| Crystal | Space group | System | Functional | Remark | Result | measured |
|---|---|---|---|---|---|---|
| ScPdC2 | No. 129 | cell parameters taken from ScAgC2 | DFT-r2SCAN | - | N(E) within ~0.2 eV of EF 0.395 states/eV per atom | - |
| MgZnCl4 | - | ultrathin sheet | DFT-PBE | - | EA 2.89 eV | - |
| ScInSe3 | - | ultrathin sheet | DFT-r2SCAN | - | EA 6.04 eV | - |
| Ca2CrGaO5 | Ima2 | - | DFT-r2SCAN | - | maximum local spin moment 2.790 μB | - |
| LiAlNCl | No. 160 | - | DFT (LDA) | - | electron band mass 0.79 m0 | - |
| In2GaNAs2 | No. 44 | - | SevenNet-0 (machine-learned potential) | - | min. optical phonon freq. at Γ (imag. as negative) 42.62 1/cm | - |
| Li7VO6 | No. 146 | - | RPBE | - | harmonic mean of the directional hole effective masses 1.109 m0 | - |
| Fe5Co2Ni3 | No. 10 | -1% uniaxial strain parallel to [010] | PET-OMat-S (machine-learned potential) | - | E(ε) − E(0) 0.460 meV/atom; uniaxial normal stress (compression negative) -1.438 GPa | - |
| TiReSSe3 | No. 156 | - | PBE+D3(BJ) | - | N(E) within ~0.2 eV of EF 0.633 states/eV per atom; spin polarization around the Fermi energy 10.11 %; maximum local spin moment 0.255 μB | - |
| tetragonal BaTiO3 | P4mm | - | DFT-PBE | - | volume 13.4 Å3/atom | volume 12.86 Å³/atom (diffraction) |
| matlockite-type BaFI | - | -1.5% uniaxial strain parallel to [110] | HSEsol | - | calculated energy gap 5.02 eV | - |
| GeSe2 | - | ultrathin sheet, +1.6% in-plane biaxial strain | revTPSS | - | EA 5.75 eV | - |
| TiTaO4 | No. 31 | under biaxial strain of +2% in the (100) plane, other dimensions fixed | LAK | - | net magnetic moment μ 0.11 μ_B/atom | - |
| Ag2CdGeSe4 | No. 1 | - | PBEsol0 | doubtful: it includes the strain energy of another functional's geometry | energy difference ΔE with respect to the I-4 ordered configuration 13.96 meV/atom | - |
| ZrSiC2 | P63mc | +3% biaxial strain in the (0001) plane, other dimensions held | DFT-PBEsol | without LO-TO splitting | maximum zone-center phonon frequency (no LO-TO splitting) 760 1/cm | - |
| HfGe2TiO8 | No. 12 | -2% isotropic strain within the (010) plane | DFT-PBEsol | - | harmonic mean of the directional hole effective masses 1.609 m0; E(ε) − E(0) 11.14 meV/atom; ⟨σ∥⟩ (tension positive) -8.398 GPa | - |
| Co7P5Sb2 | No. 36 | - | DFT-PBE | - | maximum local spin moment 0.000 μB | - |
| CuPt-ordered InGaAs2 | No. 160 | ε = +1.5% along [0001], all other strain components zero | DFT-PBEsol | - | nearest-neighbor distance averaged over all atoms 2.522 Å; d_min(In–first shell) 2.598 Å; longest center-to-vertex distance in the In coordination polyhedron 2.656 Å | - |
| Zn2Ga2C3 | No. 160 | - | optB88-vdW | - | volume 12.8 Å3/atom | - |
| CaMgTe4 | P21/c | - | DFT-PBEsol | - | calculated smallest direct gap 1.294 eV | - |
| Rb2Fe3SnF12 | No. 166 | - | PBE+U | - | volume 17.7 Å3/atom | - |
| Pb2SSe | No. 2 | - | PET-OMAD-S (machine-learned potential) | - | E_f -0.54 eV per atom | - |
| Li2Fe12P7 | No. 174 | - | DFT-PBE | - | volume 11.5 Å3/atom | - |
| Ca6SnBiN2 | No. 225 | - | DFT-PBEsol | - | volume 22.7 Å3/atom | - |